Computed values

PBEsol run on Cs2Sr2PBi (space group P4mm, No. 99), under biaxial strain of +3% in the (100) plane, other dimensions fixed finished: lowest optical phonon at the zone centre (negative if imaginary) = 17.80 cm⁻¹
PBEsol run on ordered Sc0.5Al0.5N (space group R-3m, No. 166), under 4 GPa finished: lowest optical phonon at the zone centre (negative if imaginary) = 226.6 cm⁻¹, mean electronic relative permittivity = 8.038, long-wavelength refractive index (mean over directions) = 2.835, birefringence (extraordinary less ordinary index) = -0.025
LDA run on Ba4CaTe5 (space group R-3m) finished: computed band gap = 1.20 eV
HSE06 run on In2La3 (space group Immm, No. 71), under biaxial strain of -3.6% in the (010) plane, other dimensions fixed finished: computed band gap = 0.00 eV
r2SCAN run on Cd2Mg2SeTe3 (space group Amm2, No. 38) finished: static permittivity = 8.8
PBEsol run on Fe3Mn2 (space group Fmmm, No. 69), under 6 GPa finished: lattice constant a = 2.750 Å, lattice constant b = 3.887 Å, lattice constant c = 19.61 Å, density = 8.794 g/cm³, mean distance to the nearest neighbour = 2.369 Å, shortest distance from Mn to its first shell of neighbours = 2.351 Å
MACE-MPA-0 (machine-learned potential) run on Zn2CuLa (space group R3m, No. 160) finished: lowest optical phonon at the zone centre (negative if imaginary) = 67.66 cm⁻¹
r2SCAN run on InAl5P3Bi3 (space group P3m1), on the lattice of InAl5P3Sb3 finished: mean distance to the nearest neighbour = 2.477 Å, mean distance from the Bi site to its 4 nearest neighbours = 2.673 Å
r2SCAN+rVV10 run on HfIrPtNi (space group Pmmm) finished: spin polarisation near the Fermi level = -54.49 %, largest spin moment on one atom = 0.514 μB
r2SCAN run on SnCoAg2 (space group P63/mmc, No. 194), fixed Mg2CoSn cell finished: net moment = 0.37 μB/atom
BEEF-vdW run on L12 Rh3Ta (space group Pm-3m, No. 221) finished: lowest optical phonon at the zone centre (negative if imaginary) = 122.2 cm⁻¹
PET-OMat-S (machine-learned potential) run on Ti3RePt2 (space group P4/mmm) finished: elastic constant C44 = 74.75 GPa, Poisson's ratio (Hill average) = 0.335, longitudinal speed of sound in a polycrystal = 4.788 km/s, transverse speed of sound in a polycrystal = 2.387 km/s, elastic Debye temperature = 318.8 K
PET-MAD-S 1.6 (machine-learned potential) run on Cu2Y2Te3S (space group Cm, No. 8) finished: energy of formation = -1.17 eV/atom
HSE06+BSE run on GeZr2O6 (space group Cm, No. 8), fixed HfZr2O6 cell finished: binding energy of the lowest direct exciton = 0.622 eV, refractive index at 589 nm with excitons = 2.147
HSE06 run on CsSiSe3 (space group P-1) finished: lowest optical phonon at the zone centre (negative if imaginary) = 27.67 cm⁻¹
B1WC run on OsPSb (space group Pmn21, No. 31) finished: computed smallest direct gap = 1.778 eV
HISS run on In3Zn3As2PTe3 (space group Cm, No. 8) finished: longitudinal speed of sound in a polycrystal = 4.258 km/s, transverse speed of sound in a polycrystal = 2.350 km/s, elastic Debye temperature = 257.6 K
r2SCAN run on Al3AgZr2 (space group R-3m, No. 166) finished: computed band gap = 0.00 eV
HISS run on AlIn3PAs3 (space group R3m, No. 160), +3% uniaxial deformation along [1-100] (remark: without LO-TO splitting) finished: top optical phonon = 376 cm-1
PBEsol run on gallium(III) arsenide (space group I4mm, No. 107) finished: lowest optical phonon at the zone centre (negative if imaginary) = 162.4 cm⁻¹
B1WC run on gallia (space group R-3, No. 148) finished: computed smallest direct gap = 4.567 eV; vs observed: Ga2O3 (β, C2/m): smallest direct gap 4.9 eV (ARPES)
PBEsol run on Al3BSbAs3 (space group Amm2, No. 38) (remark: doubtful) finished: mean electronic relative permittivity = 11.15, long-wavelength refractive index (mean over directions) = 3.339
HSE06 run on PbSn2Si (space group C2, No. 5), fixed Sn2GeSi cell (remark: doubtful) finished: computed band gap = 0.35 eV
PET-OMat-S (machine-learned potential) run on α-PtTi, +4.5% uniaxial deformation along [001] finished: volume = 16.0 Å³/atom; vs observed: unstrained PtTi (Pm-3m): volume 16.26 Å³/atom (diffraction)